Calculated properties

We ran GGA-PBEsol on a two-dimensional structure of Sc2Te3 and found that its ionization energy is 5.22 eV.
When C2Hf4N3Ta (space group No. 166) (+2.4% biaxial strain in the (0001) plane) is calculated with TPSS, the theoretical band gap is 0.00 eV.
When HfNbSi2O8 (space group P2) is calculated with r²SCAN, the density is 5.853 g/cm³, the mean distance to the nearest neighbour is 1.818 Å, the lattice constant a is 5.189 Å, the lattice constant b is 5.328 Å, the lattice constant c is 5.268 Å and the β of the conventional cell is 117.5 °.
We ran LDA on Al2GeTe4 (space group No. 166) and found that its lowest optical phonon at the zone centre (negative if imaginary) is 23.80 cm⁻¹.
We ran LDA on Al4Co2Ti (space group No. 8) (-0.75% uniaxial strain along [001]) and found that its density of states within about 0.2 eV of the Fermi level is 0.634 states/eV per atom, its energy relative to the unstrained cell is 0.277 meV/atom and its uniaxial stress, positive in tension is -0.992 GPa.
We ran r²SCAN on cubic MoO3 and found that its lowest optical phonon at the zone centre (negative if imaginary) is -451.4 cm⁻¹.
When a two-dimensional structure of MoTe2 is calculated with PET-OMat-S (machine-learned potential), the mean in-plane Young's modulus of the sheet is 73.26 N/m.
When Au2TlY (space group No. 225) is calculated with WC (remark: doubtful: it includes the strain energy of another functional's geometry), the energy of formation is -0.60 eV/atom.
We ran GGA-PBE on NiAs-type MnSe (space group P63/mmc) (+3% biaxial strain in the (0001) plane, other dimensions held) and found that its mean distance to the nearest neighbour is 2.726 Å, its shortest distance from Se to its first shell of neighbours is 2.726 Å and its longest distance from Se to its first shell of neighbours is 2.726 Å.
We ran GGA-PBEsol on ordered ZnS0.5Se0.5 (space group No. 156) (P3m1 order with 12% unlike pairs) and found that its density is 4.825 g/cm³, its mean distance to the nearest neighbour is 2.365 Å, its lattice constant a is 3.885 Å and its lattice constant c is 25.46 Å.
We ran GGA-PBE on a two-dimensional structure of GeMoTe3 and found that its net moment is 0.51 μB/atom.
We ran r²SCAN on ordered In0.375Al0.625N (space group No. 156) and found that its hole mass (harmonic mean over directions) is 0.714 m_e.
When Cs2NbO6Ta (space group No. 123) is calculated with LDA, the energy of formation is -2.89 eV/atom.
We ran GGA-PBEsol on B20 CoSi and found that its density is 6.846 g/cm³, its mean distance to the nearest neighbour is 2.297 Å, its lattice constant a is 4.387 Å and its mean distance from the Co site to its 13 nearest neighbours is 2.511 Å. Experiment gives CoSi (P213) a density of 6.65 g/cm³ (cubic) and a = 4.447 Å (FeSi type (B20), X-ray diffraction).
We ran PET-MAD-S 1.6 (machine-learned potential) on Ge3Si3VW2 (space group No. 8) and found that its shear modulus (Hill average) is 150.5 GPa and its Young's modulus (Hill average) is 352.7 GPa.
We ran MACE-MPA-0 (machine-learned potential) on LiNaNb2O6 (space group No. 155) (remark: without LO-TO splitting) and found that its top optical phonon is 879 cm-1.
When Rh2AgCu3 (space group Pm) is calculated with r²SCAN, the density of states within about 0.2 eV of the Fermi level is 0.756 states/eV per atom.
We ran GGA-PBE on Co8Nb3Ti (space group No. 115) and found that its volume is 12.5 Å³/atom.
We ran PBE+D3(BJ) on moncheite (PtTe2) (at 3 GPa) and found that its density of states within about 0.2 eV of the Fermi level is 0.416 states/eV per atom, its Drude plasma energy (mean over directions) is 5.276 eV, its Drude plasma energy (in the basal plane) is 5.555 eV, its resistivity times mean free path, ρλ (mean over directions) is 14.70 10⁻¹⁶ Ω m², its resistivity times mean free path, ρλ (in the basal plane) is 13.70 10⁻¹⁶ Ω m² and its resistivity times mean free path, ρλ (along c) is 17.21 10⁻¹⁶ Ω m². Experimentally, PtTe2 (P-3m1) has a plasma energy of 3.43 eV (in the basal plane, at 10 K, from infrared reflectivity, on a single crystal).
When In2S3 (space group R-3m) (on the lattice of Sb2S3) is calculated with LDA, the elastic constant C33 is 11.50 GPa, the elastic constant C44 is 11.24 GPa and the Poisson's ratio (Hill average) is 0.191.
When Li2NbO6Sb (space group No. 148) is calculated with GGA-PBE, the bulk modulus is 142 GPa.
We ran GFN1-xTB (tight binding) on Co2Ni3Si10 (space group No. 166) and found that its volume is 14.4 Å³/atom.
We ran PET-MAD-S 1.6 (machine-learned potential) on Au2InPd (space group No. 123) (-3% biaxial strain in the (001) plane) and found that its volume is 17.1 Å³/atom.
When S8Ta3V (space group No. 156) is calculated with PBE+D3(BJ), the volume is 17.9 Å³/atom.